Calculated properties

SrCoF5 (P21/c) by HSE06 => theoretical direct band gap 4.12 eV, bandgap calculated with spin–orbit coupling (SOC) 4.11 eV
ordered Ta0.5Nb0.5O2 (C2/m) by HSE06 => theoretical direct band gap 1.15 eV
ScSeS (C2/m) by HSE06 => theoretical direct band gap 1.87 eV
SbAs3Te6 (Cm) by HSE06 => theoretical direct band gap 0.75 eV
NpNa2Se3 (C2/m) by HSE06 => theoretical direct band gap 2.27 eV
CsNa2BN2 (I4/mmm) by HSE06 => theoretical direct band gap 3.78 eV, bandgap calculated with spin–orbit coupling (SOC) 3.59 eV, density 3.61 g cm⁻³, energy relative to competing phases 9 meV per atom
Ga3SiCN3 (P3m1) by HSE06+D3 => theoretical direct band gap 3.68 eV, density 5.59 g cm⁻³, energy relative to competing phases 63 meV per atom
Hf3N4 (Pnma) by r²SCAN+rVV10 => theoretical direct band gap 1.35 eV; vs measured: Hf3N4 (I-43d): band gap 2.05 eV (soft X-ray absorption and emission spectroscopy)
InAsSe (Pnma) by HSE06 => theoretical direct band gap 1.29 eV
NiCu2SiO5 (P1) by r²SCAN+U => theoretical direct band gap 0.28 eV
FeSb2O6 (P42/mnm) by HSE06 => theoretical direct band gap 0.46 eV, density 6.41 g cm⁻³, energy relative to competing phases -7 meV per atom
NbTaLi2O6 (R3) by HSE06 => theoretical direct band gap 5.22 eV, density 6.06 g cm⁻³, energy relative to competing phases 2 meV per atom
ZnCd2Te2Se (Cm) by HSE06 => theoretical direct band gap 1.55 eV, bandgap calculated with spin–orbit coupling (SOC) 1.33 eV
ZrCuSiAs-type ZnLaAsO by HSE06 => theoretical direct band gap 1.31 eV, bandgap calculated with spin–orbit coupling (SOC) 1.19 eV; vs measured: band gap 1.5 eV (tetragonal ZrCuSiAs-type, quoted from earlier work), optical gap 1.5 eV (direct allowed; weak absorption tail below 3 eV, assigned with bulk data and calculations, optical absorption)
CdGeAsP (I212121) by HSE06 => theoretical direct band gap 1.05 eV, density 5.07 g cm⁻³, energy relative to competing phases 7 meV per atom
CdCaSi2P4 (I-4) by r²SCANh => theoretical direct band gap 1.70 eV, bandgap calculated with spin–orbit coupling (SOC) 1.70 eV, density 3.17 g cm⁻³, energy relative to competing phases 78 meV per atom
pseudowollastonite (CaSiO3) (C2/c) by HSE06 => theoretical direct band gap 6.57 eV
RbAg2AsS4 (I-42m) by HSE06 => theoretical direct band gap 2.49 eV, bandgap calculated with spin–orbit coupling (SOC) 1.88 eV, density 4.19 g cm⁻³, energy relative to competing phases -7 meV per atom
ordered MoTe0.5Se1.5 (P3m1) by HSE06 => theoretical direct band gap 1.46 eV; vs measured: MoTe0.5Se1.5 (alloy, P63/mmc): optical gap 1.42 eV (1 layer, photoluminescence peak)
Al2YErO6 (Pmc21) by HSE06 (remark: 4f levels left out) => theoretical direct band gap 7.58 eV, bandgap calculated with spin–orbit coupling (SOC) 7.49 eV
CrMn2O4 (C2/c) by HSE06 => theoretical direct band gap 2.73 eV
CaLa2O4 (Cmce) by HSE06 => theoretical direct band gap 4.99 eV, bandgap calculated with spin–orbit coupling (SOC) 4.80 eV, density 5.46 g cm⁻³, energy relative to competing phases 171 meV per atom
PaCF (C2/m) by HSE06 => theoretical direct band gap 0.87 eV
wolframite-type TaInO4 by HSE06 => theoretical direct band gap 5.53 eV, density 8.25 g cm⁻³, energy relative to competing phases -54 meV per atom